Computed values

With LDA, we obtain for IrLaSr (Cmcm) a volume of 30.7 Å³/atom. With vdW-DF3-opt1, we obtain for La2O6ScY (P1) a computed smallest direct gap of 4.176 eV. With r²SCAN, we obtain for YP2 (P6/mmm) a lowest optical phonon at the zone centre (negative if imaginary) of -121.8 cm⁻¹. Calculations on MgTe2Zn (Pmc21) ((100) biaxial strain, ε = +1.2%) with HSE06 yield a computed band gap of 2.43 eV. With BEEF-vdW, we obtain for HfSc2Te4 (Cmmm) a density of states within about 0.2 eV of the Fermi level of 0.647 states/eV per atom. With SevenNet-l3i5+D3(BJ) (machine-learned potential), we obtain for SiCl4 (I-42m) (remark: without LO-TO splitting) a highest zone-center phonon frequency of 560 cm-1. With GGA-PBEsol, we obtain for Ta4Zr2C3 (P3m1) a formation energy of -0.61 eV/atom. Calculations on Ga2Ge3InLa3Y3 (C2) ((001) biaxial strain, ε = +1.5%) with r²SCAN yield a density of states within about 0.4 eV of the Fermi level of 0.689 states/eV per atom, an energy relative to the unstrained cell of 5.187 meV/atom and a mean in-plane stress, positive in tension of 2.016 GPa. With HISS+SOC, we obtain for 2H-WSe2 (P63/mmc) a computed band gap of 1.49 eV. When it is measured, the band gap is 1.2 eV (2H). With PET-OMat-S (machine-learned potential), we obtain for CHf3N3Zr (I4mm) an elastic constant C44 of 129.3 GPa, a Poisson's ratio (Hill average) of 0.240, a longitudinal speed of sound in a polycrystal of 6.188 km/s, a transverse speed of sound in a polycrystal of 3.618 km/s and an elastic Debye temperature of 521.5 K. With r2SCAN+D3(BJ), we obtain for KNa2O4V (I-42m) a lowest optical phonon at the zone centre (negative if imaginary) of 138.0 cm⁻¹, a mean electronic relative permittivity of 2.748, a long-wavelength refractive index (mean over directions) of 1.658 and a birefringence (extraordinary less ordinary index) of 0.007. Calculations on Hf3MoSSe5Te2 (Pm) with rVV10 yield a formation energy of -0.87 eV/atom. Calculations on BiCsS2 (R-3m) with TASK yield a mean electron effective mass of 0.31 m_e. With SevenNet-l3i5 (machine-learned potential), we obtain for F8SiSr2 (C2/m) a volume of 14.8 Å³/atom. Calculations on C6Si5Sn (P-4m2) with HSE06 yield a computed smallest direct gap of 2.009 eV. With vdW-DF-cx, we obtain for Sc3InAl2N6 (P-3m1) (on the lattice of Sc3GaAl2N6) a computed smallest direct gap of 1.929 eV.